DFT results

Crystal & Space group & Case & observed & Method & Remark & Calculated band gap [eV] \\
\hline
CuAuO2 & R-3m & - & - & HSE & - & 0.0 \\
CsCuClI & No. 63 & - & - & HSE & - & 3.4 \\
InGa2AlSb4 & P3m1 & - & - & evGW0@r2SCAN & - & 0.7 \\
Sc3Ga4Si2 & No. 189 & - & - & LDA & - & 0.0 \\
PtZn3 & No. 187 & - & - & HSE & - & 0.0 \\
TiVW2N2 & No. 44 & - & - & GGA-PBEsol & - & 0.0 \\
WCu2Ag & No. 123 & constrained to the WPd2Ag lattice & - & GGA-PBEsol & - & 0.0 \\
Ni2In & Fd-3m & on the lattice of Cu2In & - & MS-PBEl & - & 0.0 \\
CaLaCu4 & No. 44 & - & - & LDA (VWN) & - & 0.0 \\
NbNi2In & No. 123 & - & - & HSE & - & 0.0 \\
KAlSeTe & No. 24 & +3.6% axial strain in the [010] direction & - & DD-r2SCANH & - & 4.0 \\
CsMgZn3As3 & Pmm2 & - & - & r²SCAN & - & 0.6 \\
Zn4InGaO7 & No. 194 & +2% axial strain in the [1-100] direction & Zn4InGaO7 (amorphous): optical gap = 2.85 eV (298 K, nominal target composition, film Zn content differs, Tauc plot) & RS-DDH & - & 3.4 \\
Al3Y & No. 221 & constrained to the Mg3Y lattice & - & HSE12 & - & 0.0 \\
L12 ScRh3 & - & constrained to the TaRh3 lattice & - & r²SCAN & - & 0.0 \\
Ca2PF & No. 59 & +3% isotropic strain within the (001) plane & - & evGW0@r2SCAN & - & 2.8 \\
RuAl5 & No. 140 & - & - & PBEsol+DMFT & - & 0.0 \\
zinc-blende SiGe & - & shear strain of +3% between the [001] and [110] directions & Si0.5Ge0.5 (alloy, amorphous): optical gap = 1.45 eV (film, hydrogenated a-Si,Ge:H, about 50 at.% Ge, glow discharge, Tauc plot) & GFN1-xTB (tight binding) & - & 0.2 \\
ZrAgIn & No. 194 & - & - & LDA & - & 0.0 \\
SrYGa2 & Amm2 & - & - & HSE & - & 0.0 \\
CrTiSi3C5 & No. 156 & -0.5% isotropic strain within the (0001) plane & - & r2SCANh & - & 0.7 \\
TlSrFCl2 & No. 11 & constrained to the TlCdFCl2 lattice & - & HSE & - & 5.2 \\
La2GaFeO6 & No. 148 & - & - & LDA & not the ground state & 0.4 \\
KIn4 & No. 139 & - & - & HSE & - & 0.0 \\
Li3TaO4 & C2/m & - & Li3TaO4 (alloy, Fm-3m): band gap = 4.65 eV & HISS & - & 5.2 \\
Sr2PdPtP2 & Pc & - & - & r²SCAN & - & 0.0 \\
Sn2HfGeP4 & No. 8 & - & - & GGA-PBEsol & - & 0.3 \\
Al5P2AsN2 & I-4m2 & at 3 GPa & - & DD-PBE0 & - & 1.9 \\
AsOF & No. 33 & +2% axial strain in the [001] direction & - & r2SCAN50 & - & 8.3 \\
Na2CdSnSe4 & I-4 & - & - & optB88-vdW & - & 1.2 \\
zinc-blende ZnSe & - & +3% strain along [111], no Poisson relaxation & unstrained ZnSe (zincblende, F-43m): band gap = 2.7 eV (298 K) & PBEsol+D3 & - & 0.9 \\
Ta2CuRuNi2Ga2 & No. 21 & - & - & HISS & - & 0.0 \\